zincblende aluminium phosphide (space group F-43m, no. 216) / PBE / K0: 83 GPa; vs measured: bulk modulus 95 GPa
NaLiSe2 (space group P6_3/mmc, no. 194) / SevenNet-l3i5 (machine-learned potential) / K0: 22 GPa
antimony sulfide (space group R-3m, no. 166) / LDA / K0: 49 GPa; vs measured: Sb2S3 (Pnma): bulk modulus 26.9 GPa (pressure-volume equation of state)
Cs3MgCl5 (space group I4/mcm, no. 140) / PBEsol / K0: 13 GPa
Sn4C3Ge (space group P-43m) / MACE-MPA-0 (machine-learned potential) / K0: 102 GPa
Hf3NbO8 (space group Pm-3m) / r2SCAN+rVV10 / K0: 284 GPa
CuSe (space group F-43m) / PET-OMat-S (machine-learned potential) / K0: 71 GPa
NaSnS2 (space group Imma, no. 74) / SevenNet-l3i5 (machine-learned potential) / K0: 44 GPa
niobium mononitride (space group I4_1md, no. 109) / PBEsol / K0: 338 GPa; vs measured: NbN (hexagonal epsilon-NbN, P63/mmc): bulk modulus 373.3 GPa (ceramic, 300 K, ultrasonic interferometry)
In3GaAl2As6 (space group P3m1, no. 156) / PET-OMAD-S (machine-learned potential) / K0: 59 GPa
Sr2CrMoO8 (space group I-4m2, no. 119) / MACE-MPA-0 (machine-learned potential) / K0: 54 GPa
zincblende silicon carbide / MACE-MPA-0 (machine-learned potential) / K0: 217 GPa; vs measured: bulk modulus 220 GPa (β)
Mg4AlNbO8 (space group I-4) / PBE / K0: 97 GPa
hafnium monocarbide (space group P6_3/mmc, no. 194) / PBEsol / K0: 200 GPa; vs measured: HfC (Fm-3m): bulk modulus 242 GPa (room-temperature experiment of Brown et al. 1966)
InBNAs (space group R3m, no. 160) / PET-MAD-S 1.6 (machine-learned potential) / K0: 118 GPa
GeSi9 (space group Cm, no. 8) / PET-MAD-S 1.6 (machine-learned potential) / K0: 86 GPa
Cu3Co2Ni (space group P4/mmm, no. 123) / SevenNet-l3i5 (machine-learned potential) / K0: 178 GPa
rock-salt CsH (space group Fm-3m) / PET-OMAD-S (machine-learned potential) / K0: 9 GPa; vs measured: bulk modulus 8 GPa (NaCl structure)
Nb2MoRu3Si3 (space group Amm2, no. 38) / PET-OMAD-S (machine-learned potential) / K0: 237 GPa
titanium mononitride / RPBE / K0: 262 GPa; vs measured: bulk modulus 325 GPa (cubic)
Al3As2Sb (space group I-4m2) / r2SCAN / K0: 69 GPa
Cu3S2Se (space group P3m1, no. 156) / PET-MAD-S 1.6 (machine-learned potential) / K0: 88 GPa
Hf3ZrN4 (space group Cmmm) / PET-OMat-S (machine-learned potential) / K0: 250 GPa
ZrHfN2 (space group P4/mmm) / r2SCAN / K0: 273 GPa